Simulation summary

According to rev-vdW-DF2, hexagonal Bi₂Ge₃O₉ [P6₃/m, No. 176] has an elastic stiffness coefficient c33 of 77.2 GPa, an elastic stiffness coefficient c44 of 26.9 GPa and an elastic stiffness coefficient c66 of 41.9 GPa.

At the optB86b-vdW level, rutile zinc difluoride shows an effective isotropic shear modulus μ of 33.7 GPa, an effective isotropic Young modulus Y of 91.5 GPa, an orientation-averaged Poisson's ratio of 0.358, an elastic stiffness coefficient c11 of 121 GPa, an elastic stiffness coefficient c12 of 96.9 GPa and an elastic stiffness coefficient c13 of 89.5 GPa. As measured, ZnF2 (P42/mnm) has a shear modulus of 39.4 GPa, a Poisson's ratio of 0.341 (rutile, 298 K, Hill average of single-crystal constants, ultrasonic pulse), a C11 of 125.5 GPa, a C12 of 91.8 GPa and a C13 of 83 GPa.

At the RPBE level, hcp terbium metal [P6₃/mmc, No. 194] shows a cell length a of 3.695 Å and a length of lattice vector c of 5.749 Å. As measured, it has a = 3.6, c = 5.69 Å (hexagonal).

At the r²SCANh level, trirutile-type magnesium tantalate shows a mean atomic volume of 11 Å3/atom. As measured, MgTa2O6 (P42/mnm) has a volume of 11.38 Å³/atom (diffraction).

According to B3LYP, cubic silver orthophosphate [P4̄3n, No. 218] (at the r2SCAN geometry) has a calculated bandgap of 2.1 eV.

According to DD-r²SCANH with spin-orbit coupling, cubic S₄TaTl₃ [I4̄3m, No. 217] (based on the r²SCAN-rVV10 crystal structure) has a calculated smallest direct band-gap energy Eg,dir of 3.33 eV. Experiment gives it a band gap of 2.7 eV (optical absorption edge).

At the DFT (LDA) level, hexagonal Mn3Ge [P63/mmc] shows a cell length a of 5.020 Å and a length of lattice vector c of 4.073 Å. As measured, it has a = 5.347 Å (D0_19, composition Mn3.4Ge).

According to DFT (PBE), orthorhombic BaFe₂Se₃ [Pnma, No. 62] has a spin moment at the Fe site of 2.85 μB. Experiment gives BaFe2Se3 (Pnma) an ordered moment of 2.8 μB (orthorhombic Pnma, powder, for Fe, neutron scattering).